Calculated properties

formula & space group & case & functional & K$_0$ [GPa] & experiment \\
\hline
CoCuNi$_2$ & R3m, No. 160 & - & EAM (force field) & 162 & - \\
AlGa$_2$O$_6$Sc & R3, No. 146 & - & DFT-PBE & 192 & - \\
CdMgSSe & Pmm2, No. 25 & - & DFT-PBE & 49 & - \\
PtS$_4$V & P2/m, No. 10 & - & PBE+D3(BJ) & 54 & - \\
AsGaSn$_2$Y$_2$ & Amm2, No. 38 & - & PET-OMAD-S (machine-learned potential) & 69 & - \\
SSeZn$_2$ & P3m1, No. 156 & - & SevenNet-0 (machine-learned potential) & 63 & - \\
CoGe$_2$Ni$_3$Si$_2$ & Pm, No. 6 & - & SevenNet-0 (machine-learned potential) & 156 & - \\
HfTaSi2 & R-3m & - & PET-OMat-S (machine-learned potential) & 143 & - \\
fcc Zr & - & - & DFT-r2SCAN & 90 & Zr (hcp (alpha), P63/mmc): bulk modulus 92 GPa (300 K, XRD P-V-T data) \\
LiI & P63mc & - & DFT-PBE & 15 & LiI (NaCl structure, Fm-3m): bulk modulus 17.1 GPa (298 K, adiabatic) \\
AgCoFe$_2$ & Pmmm, No. 47 & - & EAM (force field) & 125 & - \\
Ag$_2$Ni$_3$ & R$\bar{3}$m, No. 166 & - & EAM (force field) & 118 & - \\
CSi$_{13}$ & R3, No. 146 & - & DFT-PBEsol & 104 & - \\
CdGeO$_4$Zn & Imma, No. 74 & - & MACE-MPA-0 (machine-learned potential) & 155 & - \\
Ca$_3$O$_4$Ta & Pm$\bar{3}$m, No. 221 & constrained to the Ca$_3$VO$_4$ lattice & PET-OMat-S (machine-learned potential) & 90 & - \\
N$_3$NbTi$_2$ & C2/m, No. 12 & - & PET-MAD-S 1.6 (machine-learned potential) & 259 & - \\